{"formula": "InAlO3", "sg": "P63/mmc", "xc": "r2SCAN+rVV10", "volume [Å³/atom]": 10.8}
{"formula": "BaSe2 (010) surface", "sg": "C2/c, #15", "case": "film 7.2 angstroms in thickness", "xc": "HSE06@PBE", "electron affinity [eV]": 2.74}
{"formula": "B2NP", "sg": "P3m1", "case": "(11-20) surface, 7.2 Å film", "xc": "GGA-PBEsol", "calculated smallest direct gap [eV]": 1.099}
{"formula": "ZrMoTe4", "sg": "P21/m", "case": "Ta substituting for Zr, 25% Ta", "xc": "rVV10", "lattice constant a [Å]": 6.568, "lattice constant b [Å]": 3.719, "lattice constant c [Å]": 14.15, "mean distance from the doped site to its 6 nearest neighbours [Å]": 2.849, "change in volume per atom [%]": -1.091}
{"formula": "GaInO3", "sg": "R32, #155", "xc": "GGA-PBEsol", "volume [Å³/atom]": 11.2, "measured": "GaInO3 (P63/mmc): volume = 11.42 Å³/atom (diffraction)"}
{"formula": "Bi2Sb4Te5Se", "sg": "P3m1, #156", "xc": "PBE+D3(BJ)", "density [g/cm³]": 7.196, "mean distance to the nearest neighbour [Å]": 3.026, "lattice constant a [Å]": 4.306, "lattice constant c [Å]": 23.31, "mean distance from Bi to its 3 nearest neighbours [Å]": 3.023, "mean distance from Sb to its 3 nearest neighbours [Å]": 3.004}
{"formula": "Ta2Pt2S5ClSe2", "sg": "P3m1, #156", "case": "far configuration", "xc": "PBE+D3(BJ)", "remark": "doubtful: the cells may differ in a second way, such as a distortion that only some of them made, so their differences needn't come from the stated change", "lattice constant a [Å]": 7.006, "lattice constant c [Å]": 10.91}
{"formula": "ZrCoH3", "sg": "Cmcm, #63", "case": "Ni substituting for Co (NiCo), doped with 25% nickel", "xc": "GGA-PBEsol", "lattice constant a [Å]": 3.507, "lattice constant b [Å]": 10.31, "lattice constant c [Å]": 4.238, "mean distance from the doped site to its 4 nearest neighbours [Å]": 1.726, "change in volume per atom [%]": 0.403}
{"formula": "monoclinic HfO2 (010) surface", "case": "film 10.3 angstroms in thickness", "xc": "GGA-PBEsol", "surface energy [J/m2]": 2.75}
{"formula": "LuAuGe (11-20) surface", "sg": "P6_3mc, #186", "case": "film 6.7 angstroms in thickness", "xc": "GGA-PBE", "mean distance to the nearest neighbour [Å]": 2.762, "distance between the film's outermost nuclei [Å]": 5.087, "shortest distance between two atoms [Å]": 2.667}
{"formula": "Ta2NbSi6 (001) surface", "sg": "C222, #21", "case": "film 6.6 angstroms in thickness", "xc": "GGA-PBEsol", "surface energy [J/m2]": 2.62}
{"formula": "TiMoAl10", "sg": "P312, #149", "xc": "GGA-PBEsol", "lattice constant a [Å]": 4.910, "lattice constant c [Å]": 8.960}
{"formula": "LaNi2P2 (100) surface", "sg": "I4/mmm, #139", "case": "film 4.0 angstroms in thickness", "xc": "r²SCAN", "mean distance to the nearest neighbour [Å]": 2.323, "distance between the film's outermost nuclei [Å]": 2.000, "shortest distance between two atoms [Å]": 2.215}
{"formula": "Zn4SiGe3N8", "sg": "P1, #1", "xc": "PBE+D3(BJ)", "hole mass (harmonic mean over directions) [m_e]": 1.181}
{"formula": "Sn2S3Se", "sg": "P3m1", "case": "neutral S vacancy (site 5 of 6), 36-atom cell", "xc": "DFT-LDA", "calculated widest gap near the Fermi level [eV]": 0.221, "calculated gap between filled and empty levels [eV]": 0.221}
{"formula": "LaSc2BiO6", "sg": "R3, #146", "xc": "SevenNet-l3i5 (machine-learned potential)", "bulk modulus [GPa]": 114}
{"formula": "C40 NbSi2", "sg": "P6422", "case": "(0001) surface, 4.4 Å film", "xc": "vdW-DF-C09", "density of states within about 0.2 eV of the Fermi level [states/eV per atom]": 0.601}
{"formula": "Ta2O5", "sg": "Cmmm", "case": "(010) surface, 19.5 Å film", "xc": "DFT-LDA", "electron affinity [eV]": 5.11, "measured": "Ta2O5 (phase not stated): electron affinity = 3.3 eV"}
{"formula": "Hf3S5Se", "sg": "Cm, #8", "xc": "PBE+D3(BJ)", "hole mass (harmonic mean over directions) [m_e]": 0.565}
{"formula": "SnSiO4", "sg": "Pnc2", "xc": "r²SCAN", "remark": "doubtful: the cell and its end members may not have kept one structure", "energy of mixing from SnO2 and SiO2 in the Pbcn structure [meV/atom]": 103.0}
{"formula": "In2GaPAs2 (100) surface", "sg": "Imm2, #44", "case": "film 6.3 angstroms in thickness", "xc": "GGA-PBE", "mean distance to the nearest neighbour [Å]": 2.491, "distance between the film's outermost nuclei [Å]": 4.806, "shortest distance between two atoms [Å]": 2.393}
{"formula": "bcc Nb (111) surface", "case": "film 5.7 angstroms in thickness", "xc": "GGA-PBEsol", "mean distance to the nearest neighbour [Å]": 2.615, "distance between the film's outermost nuclei [Å]": 4.137, "shortest distance between two atoms [Å]": 2.601}
{"formula": "CdZnSe2 (11-20) surface", "sg": "P3m1, #156", "case": "film 6.2 angstroms in thickness", "xc": "PW91", "remark": "doubtful: it includes the strain energy of another functional's geometry", "surface energy [J/m2]": 0.24}
{"formula": "K2TaNbO6", "sg": "P4/mmm, #123", "case": "neutral K vacancy (VK), 40-atom cell, μ_i = μ_i(pure element)", "xc": "GGA-PBEsol", "remark": "doubtful: it includes the strain energy of another functional's geometry", "formation energy [eV]": 4.45}